Heusler MnFe2Al (Fm-3m) by DFT-PBEsol (remark: not the ground state) -> density ρ 7.322 g cm⁻³, average nearest-neighbor distance 2.425 angstrom, unit-cell parameter a 5.600 angstrom, ⟨d_NN⟩ (Mn site, 8-fold coordination) 2.425 angstrom [measured: a = 5.816 Å (experiment)]
Sn2SSe, atomically thin sheet by DFT-PBEsol -> average nearest-neighbor distance 2.627 angstrom, thickness excluding van der Waals radii 2.760 angstrom, unit-cell parameter a 4.136 angstrom, b 4.227 angstrom, average distance from the Sn site to the atoms in its nearest-neighbour shell 2.827 angstrom
GdNi2Si3 (I4/mmm) by PBE+U -> maximum site-projected spin moment 6.900 μB
Cd3Hg2S3Se2 (R3m), -1.5% biaxial strain in the (0001) plane, other dimensions held by DFT-PBE -> average nearest-neighbor distance 2.575 angstrom, distance from sulfur to the closest atom in its first coordination shell 2.543 angstrom, maximum first-shell S–neighbour separation r_max 2.581 angstrom
W2MoSi6 (C222), -1.2% biaxial strain in the (010) plane by PET-OMat-S (machine-learned potential) -> lowest zone-center optical phonon frequency (negative if imaginary) 145.0 cm^-1
In4GaPSb4 (Cm), +1% biaxial strain in the (010) plane by PET-MAD-S 1.6+D3(BJ) (machine-learned potential) -> volume 31.5 Å^3/atom
PdAu4Cu3Sn4 (C2/m) by DFT (LDA) -> bulk modulus B 126 GPa
PdSnSb2 (R3m), +0.75% shear strain between [11-20] and [1-100] by PET-MAD-S 1.6 (machine-learned potential) -> E(ε) − E(0) 0.034 meV atom⁻¹, τ 0.068 GPa
FePtNi (Imm2) by BLYP -> volume 13.6 Å^3/atom
TiSiC2 (R3m), on the lattice of ZrSiC2 by DFT-r2SCAN -> m_e* 0.74 m_0
NaTiS2 (R-3m), on the lattice of NaCrS2 by DFT-PBEsol -> density of states within about 0.2 eV of the Fermi energy 0.612 states/eV per atom, mean Fermi speed 2.902 10⁵ m/s, electron spin polarization in an energy window around E_F 20.20 %, maximum site-projected spin moment 0.309 μB
LaYO3 (P3m1), +4.5% biaxial strain in the (10-10) plane by DFT (LDA) -> E(ε) − E(0) 18.89 meV atom⁻¹, average in-plane normal stress (+ tensile, − compressive) 4.561 GPa
SrHfBi2Sb4 (P4/mmm), at 1 GPa by LDA (VWN) (remark: doubtful: the k-mesh, or the interpolation on it, may be too coarse) -> total DOS at the Fermi energy 0.725 states/eV per atom
CsBaVF7 (Cmcm) by PBE+U -> maximum site-projected spin moment 1.010 μB
H2HfWO6 (R-3) by HSE06@PBE -> computed smallest valence-to-conduction band gap at the same k-point 4.228 eV
Mn2Fe3Co3 (Pmm2) by DFT-PBEsol (remark: doubtful) -> net magnetic moment μ 0.29 Bohr magnetons per atom
Pb2HfZrO6 (P4/mmm) by DFT-PBE (remark: doubtful: it includes the strain energy of another functional's geometry) -> E_f -2.60 eV/atom
LaCrTeO6 (P-31c), +2.25% uniaxial strain along [11-20] by DFT-r2SCAN -> volume 13.5 Å^3/atom
rutile GeO2 (P42/mnm), at 2.5 GPa by DFT-PBEsol -> computed electronic band gap 1.69 eV [measured: GeO2 (rutile, P42/mnm) at ambient pressure: band gap = 4.68 eV]
tetragonal BiOBr, -0.75% uniaxial strain along [100] by HSE03 -> computed smallest valence-to-conduction band gap at the same k-point 3.102 eV [measured: unstrained BiOBr (P4/nmm): smallest direct gap = 3.0 eV (293 K, optical absorption)]
Cu2InGaO5 (P63/mmc) by SevenNet-l3i5 (machine-learned potential) -> E_f -1.11 eV/atom
Pt2AgNiSi4 (Pm) by DFT-PBEsol -> density of states within about 0.2 eV of the Fermi energy 0.364 states/eV per atom
Sc2InGa3N6 (Pm) by DFT-PBEsol -> volume 10.6 Å^3/atom
SnGeS2Se2, atomically thin sheet by DFT (LDA) -> conduction band minimum below the vacuum level 5.74 eV
zinc-blende AlSb by PET-OMAD-S (machine-learned potential) (remark: without LO-TO splitting) -> highest optical phonon frequency at Γ 309 cm^-1 [measured: highest zone-centre phonon = 319 cm⁻¹ (infrared reststrahlen reflectivity)]
β-InSe (P63/mmc) by PBEsol+D3 -> lowest zone-center optical phonon frequency (negative if imaginary) 20.01 cm^-1
AlB2-type HfB2, -1.6% uniaxial strain along [0001] by DFT-PBEsol (remark: without LO-TO splitting) -> highest optical phonon frequency at Γ 807 cm^-1
Si (C2/m), +1.6% biaxial strain in the (001) plane, other dimensions held by DFT-PBE (remark: without LO-TO splitting) -> highest optical phonon frequency at Γ 512 cm^-1 [measured: unstrained Si (diamond, Fd-3m): highest zone-centre phonon = 521 cm⁻¹ (Raman scattering)]
Mg2Cd3Zn3O8 (P3m1), +2.4% uniaxial strain along [0001], other dimensions held by DFT (LDA) -> harmonic mean of the directional hole effective masses 0.625 m_0, E(ε) − E(0) 4.603 meV atom⁻¹, uniaxial stress (+ tensile, − compressive) 4.726 GPa
Cs2HfCl3Br3 (R3m), at 3 GPa by DFT-HSE06 -> computed electronic band gap 4.33 eV
VTaSe4 (P-6m2), +0.8% biaxial strain in the (0001) plane by DFT-PBEsol -> net magnetic moment μ 0.14 Bohr magnetons per atom
GdAlO3 (R-3c), +2% uniaxial strain along [1-100] by MACE-MPA-0+D3(BJ) (machine-learned potential) -> volume 10.4 Å^3/atom [measured: unstrained GdAlO3 (Pnma): volume = 10.38 Å³/atom (295 K, diffraction)]